Simulation summary

ReVS3Te (Pmn21) by optB88-vdW -> formation energy from the elements -0.7 eV per atom
rhombohedral InAl2B2N5 (No. 160) by PBEsol -> formation energy from the elements -0.6 eV per atom
beta-Nb2N by LDA (remark: doubtful: it includes the strain energy of another functional's geometry) -> formation energy from the elements -1.2 eV per atom [measured: formation enthalpy = -255.6 kJ/mol (298.15 K, combustion bomb calorimetry)]
trigonal MoReS2Se2 (No. 156) by PBE+D3(BJ) -> formation energy from the elements -0.5 eV per atom
cubic Rb2AgCrF6 (rubidium silver chromium fluoride) (No. 225) by PBE+U -> formation energy from the elements -2.8 eV per atom
HfTi5C3N3 (Cm) by r2SCAN -> formation energy from the elements -1.5 eV per atom
trigonal Ti3V3Al2C4 (titanium vanadium aluminum carbide) (No. 156) by r2SCAN -> formation energy from the elements -0.8 eV per atom
trigonal TaSnS3Te (No. 156) by PBEsol (remark: doubtful: it includes the strain energy of another functional's geometry) -> formation energy from the elements -0.4 eV per atom
Ga4As3Sb (Cm) by PBEsol -> formation energy from the elements -0.2 eV per atom
orthorhombic ZrNbTi2Si4 (zirconium niobium titanium silicide) (No. 47) by LDA (remark: doubtful: it includes the strain energy of another functional's geometry) -> formation energy from the elements -0.5 eV per atom
hexagonal ZnTe (zinc telluride) (No. 181) by r2SCAN+D3(BJ) (remark: doubtful: it includes the strain energy of another functional's geometry) -> formation energy from the elements -0.4 eV per atom [measured: ZnTe (F-43m): formation enthalpy = -119.2 kJ/mol (experimental value from handbooks)]
orthorhombic CdHgSTe (No. 25) by r2SCAN -> formation energy from the elements -0.4 eV per atom